Calculated properties

As measured, NbO2 (P42/mnm) has a = 4.82, c = 2.98 Å (C4 (rutile type)) and a density of 5.9 g/cm³ (rutile type). When rutile NbO₂ is calculated with r²SCAN, the lattice constant a is 4.940 Å, the lattice constant c is 2.895 Å, the density is 5.872 g/cm³ and the mean distance to the nearest neighbour is 2.007 Å.

When Pb₂ZrO₂Se₂ in #139 (uniaxial strain ε = +2% along [110]) is calculated with HSE06, the lattice constant a is 4.229 Å, the lattice constant c is 16.15 Å, the density is 8.001 g/cm³, the mean distance to the nearest neighbour is 2.558 Å, the shortest distance from Pb to its first shell of neighbours is 3.016 Å and the longest distance from Pb to its first shell of neighbours is 3.152 Å.

In the lab, TiSe (Pnma) shows a = 6.462, b = 3.494, c = 6.222 Å (X-ray diffraction, on the paper's own axes). We ran r²SCAN on titanium selenide (TiSe) in #62 and found that its lattice constant a is 6.466 Å, its lattice constant b is 3.481 Å, its lattice constant c is 6.239 Å, its density is 6.000 g/cm³, its mean distance to the nearest neighbour is 2.535 Å and its shortest distance from Se to its first shell of neighbours is 2.535 Å.

When copper cadmium indium selenide (Cu₂CdIn₂Se₅) in #8 ((001)-plane biaxial strain: -0.8%) is calculated with r²SCAN, the lattice constant a is 21.48 Å, the lattice constant b is 4.129 Å, the lattice constant c is 5.914 Å, the density is 5.683 g/cm³, the mean distance to the nearest neighbour is 2.471 Å and the shortest distance from In to its first shell of neighbours is 2.582 Å.